DFT results

tetragonal Cd2Zn2SeTe3 in P-4m2, tetragonal was studied in hybrid DFT (HSE06), where its strong-absorption onset (α = 10 μm⁻¹) equals 2.965 eV, its power reflection coefficient at 589 nm equals 23.69 %, its refractive index at a wavelength of 589 nm equals 2.889, its absorption index k at 589 nm equals 0.136, its refractive index at a wavelength of 193 nm equals 1.771 and its absorption index k at 193 nm equals 2.060. Within PET-OMat-S (machine-learned potential), rhombohedral AlGa4NP4 in R3m, rhombohedral is found to have a volume per atom of 18.7 A^3/atom. trigonal Ge3Sn8C in P3m1, trigonal ((0001) in-plane biaxial strain of +3%) was studied in DFT (r2SCAN), where its unit cell dimension a equals 4.452 angstrom, its unit cell dimension c equals 21.09 angstrom, its crystal density equals 5.411 g cm⁻³, its mean nearest-neighbour distance equals 2.587 angstrom, its shortest Sn–neighbor distance in the first coordination shell equals 2.632 angstrom and its first-shell Sn bond distance (max.) equals 2.842 angstrom. Within DFT (PBEsol), trigonal Mg3Cd3S4Se2 in P3m1, trigonal (keeping the Mg3Zn3S4Se2 lattice) is found to have a calculated min. direct gap of 1.575 eV. Experiment gives C10H18Br2N4S2Sn (P-1) a = 8.641, b = 7.236, c = 7.337 Å (293 K, X-ray diffraction, on the paper's own axes). triclinic C10H18Br2N4S2Sn in P-1, triclinic (at 3 GPa) was studied in r2SCAN+D3(BJ), where its unit cell dimension a equals 6.509 angstrom, its b-axis lattice constant equals 6.920 angstrom, its unit cell dimension c equals 8.358 angstrom, its crystal density equals 2.522 g cm⁻³, its mean nearest-neighbour distance equals 1.211 angstrom and its shortest C–neighbor distance in the first coordination shell equals 1.070 angstrom. orthorhombic Nb6AgAu3 in Amm2, orthorhombic was studied in DFT (r2SCAN), where its formation enthalpy equals -0.13 eV/atom. monoclinic HfNbSe3Te in Pm, monoclinic was studied in rVV10, where its near-Fermi-level density of states (DOS, window half-width ≈ 0.4 eV) equals 0.525 states/eV per atom. cubic HfFe4Zr in F-43m, cubic (-2% [001] uniaxial strain) was studied in PET-OMat-S (machine-learned potential), where its volume per atom equals 14.1 A^3/atom. rhombohedral C4Cl3CoO4Si in R3, rhombohedral was studied in PBEsol+DMFT, where its largest screened d-shell local moment in the paramagnetic phase equals 0.026 μB and its largest instantaneous d-shell magnetic moment equals 1.282 μB. Within DFT-LDA, CuIn2PSe2 in I-4m2 is found to have a volume per atom of 24.1 A^3/atom. ScIr2Hf in Fm-3m was studied in GW (G0W0 from PBE), where its near-Fermi-level density of states (DOS, window half-width ≈ 0.2 eV) equals 0.734 states/eV per atom and its Fermi-surface average of v_F equals 5.292 10⁵ m/s. tetragonal Mg4Sc5Ni in P4/mmm, tetragonal (-1% [001] uniaxial strain) was studied in DFT-LDA, where its near-Fermi-level density of states (DOS, window half-width ≈ 0.2 eV) equals 1.036 states/eV per atom, its strain energy E_s equals 0.229 meV atom⁻¹ and its σ_uniaxial (tensile > 0) equals -0.286 GPa. Within MACE-MPA-0+D3(BJ) (machine-learned potential), orthorhombic Au2ZnSiSe4 in Pmn21, orthorhombic (-3% [001] uniaxial strain) is found to have a strain energy E_s of 3.569 meV atom⁻¹ and a σ_uniaxial (tensile > 0) of -1.712 GPa. In the lab, Cu2HgSnSe4 (I-42m) shows a band gap of 0.17 eV (tetragonal). stannite Cu2HgSnSe4 in I-42m, tetragonal was studied in optB88-vdW, where its calculated bandgap energy equals 0.00 eV. Li3NbO8 in I-42m was studied in MACE-MPA-0 (machine-learned potential) (remark: without LO-TO splitting), where its highest-frequency Γ mode without LO–TO splitting equals 842 cm-1. trigonal BaSrO2 in P-3m1, trigonal was studied in DFT (PBEsol), where its calculated min. direct gap equals 2.758 eV.